Formula  Symmetry  Method  Remark  Bulk over shear modulus  Longitudinal sound speed [km/s]  Transverse sound speed [km/s]  Mean sound speed [km/s]  Debye temperature [K]  Minimum lattice thermal conductivity [W/(m K)]  expt.
3R-WS2  R3m  r2SCAN+rVV10  -  1.43  3.92  2.36  2.61  296  0.70  WS2 (2M (monoclinic, 1T' layers), C2/m): Debye temperature = 206.7 K (powder, calorimetric, heat capacity)
BiCaSn2  P4/mmm  r2SCAN+rVV10  metallic, and in good metals electrons carry most of the heat  3.28  3.10  1.44  1.62  160  0.36  -
Cu5Mg4Sc  P4/mmm  r2SCAN  metallic, and in good metals electrons carry most of the heat  1.83  5.25  2.95  3.28  391  0.99  -
FMnO4P  P-1  r2SCAN+U  -  1.39  6.64  4.02  4.44  592  1.6  -
Ga4Pd2Y3  C2/m  r2SCAN  metallic, and in good metals electrons carry most of the heat  1.87  4.74  2.65  2.95  323  0.76  -
NbO4Rh  I4_1md  r2SCAN  -  2.70  7.48  3.72  4.18  556  1.7  -
F5Fe3O  Pmn2_1  r2SCAN+U  -  3.06  6.40  3.05  3.43  449  1.3  -
Ti3AlO  Cmcm  r2SCAN  metallic, and in good metals electrons carry most of the heat  1.76  7.75  4.41  4.90  609  1.6  -
AuCu5Pd2  I4/mmm  r2SCAN  metallic, and in good metals electrons carry most of the heat  3.11  4.57  2.17  2.44  307  0.89  -
Ni5Si  P-62m  r2SCAN  metallic, and in good metals electrons carry most of the heat  2.96  6.28  3.03  3.41  465  1.4  -
Fe3Th7  P6_3mc  r2SCAN  metallic, and in good metals electrons carry most of the heat  3.23  2.68  1.26  1.41  143  0.34  Debye temperature = 152 K (from the low-temperature heat capacity, on a polycrystal)
Ni8RhTe8  Fm-3m  r2SCAN  metallic, and in good metals electrons carry most of the heat  2.56  4.24  2.15  2.41  262  0.63  -
InPdSc2  P4/mmm  r2SCAN  metallic, and in good metals electrons carry most of the heat  2.49  4.66  2.38  2.67  292  0.71  -
GeMnV6  Pm-3  r2SCAN  metallic, and in good metals electrons carry most of the heat  1.63  6.63  3.85  4.27  540  1.4  -
CsF6NaTi  Pbcm  r2SCAN  -  2.48  3.73  1.91  2.14  250  0.65  -
Sc2MgN  P63/mmc  r2SCAN  metallic, and in good metals electrons carry most of the heat  2.03  6.64  3.62  4.04  460  1.1  -
Bi4Ga2In5  P-1  r2SCAN+rVV10  metallic, and in good metals electrons carry most of the heat  3.97  2.37  1.03  1.16  114  0.27  -
K2B4O5(OH)4·H2O  P-1  r2SCAN  -  2.36  4.97  2.58  2.89  397  1.2  -
AgBiPt  F-43m  r2SCAN  metallic, and in good metals electrons carry most of the heat  7.29  3.10  1.06  1.20  127  0.36  -
Ag3AuHf4  P4mm  r2SCAN  metallic, and in good metals electrons carry most of the heat  2.34  3.98  2.08  2.32  258  0.63  -
ScSe3Y  C2/m  r2SCAN+rVV10  -  1.52  4.48  2.65  2.94  296  0.62  -
BaNiP2Rh  I-4m2  r2SCAN  metallic, and in good metals electrons carry most of the heat  2.64  4.41  2.21  2.48  275  0.68  -
C12H10BrNO  P-1  r2SCAN+rVV10  -  2.74  3.29  1.63  1.83  249  0.76  -
Sr4AlSn3  Pmm2  r2SCAN  metallic, and in good metals electrons carry most of the heat  1.42  3.96  2.39  2.64  241  0.46  -